Task: estimate the mBJ result for anhydrite (CaSO4) (Cmcm) (+0.8% uniaxial strain along [100]).
Answer: calculated direct gap Eg,dir 8.325 eV

Q: What does DFT (LDA) give for orthorhombic sodium nickel oxide (Na2NiO2) (Immm) (+2% uniaxial strain along [100])?
A: The calculated direct gap Eg,dir is 0.891 eV.

Task: estimate the DFT-r2SCAN result for monoclinic In4P2AsSb (Cm) (remark: doubtful: the gap is so narrow that the bands may be crossed or inverted).
Answer: calculated direct gap Eg,dir 0.138 eV

Task: estimate the DFT (LDA) result for a 2D sheet of Sb2S3 (+2% uniaxial strain in its plane, at right angles to a shortest lattice vector, other dimensions held).
Answer: calculated direct gap Eg,dir 1.285 eV

Q: What does DFT-PBEsol give for monoclinic Zn2SbAsO7 (C2/m) (on the lattice of Zn2VAsO7)?
A: The calculated direct gap Eg,dir is 1.804 eV.

Task: estimate the DFT-HSE06 result for orthorhombic ordered Cs0.5Na0.5Cl (Cmcm).
Answer: calculated direct gap Eg,dir 5.981 eV

Q: What does DFT-r2SCAN give for SnSi2O6 (C222)?
A: The calculated direct gap Eg,dir is 4.003 eV.

Task: estimate the DFT-PBE result for CdAl2O4 (Fd-3m) (on the lattice of ZnAl2O4).
Answer: calculated direct gap Eg,dir 3.250 eV

Task: estimate the GLLB-SC result for Tl3AsSe3 (R3m).
Answer: calculated direct gap Eg,dir 1.054 eV
In the lab, Tl3AsSe3 (R3m) shows a band gap of 1.3 eV.

Task: estimate the DFT (LDA) result for a 2D sheet of tungsten sulfide (WS2) (+3% biaxial strain in its plane).
Answer: calculated direct gap Eg,dir 1.594 eV

Q: What does GLLB-SC give for rhombohedral cadmium chloride (CdCl2) (R-3m)?
A: The calculated direct gap Eg,dir is 6.059 eV.
As measured, CdCl2 (R-3m) has a band gap of 6.4 eV (single crystal, near-normal-incidence reflectance).

Q: What does DFT-r2SCAN give for trigonal indium scandium aluminum nitride (InScAl2N4) (P3m1) (+2% biaxial strain in the (10-10) plane, other dimensions held)?
A: The calculated direct gap Eg,dir is 1.906 eV.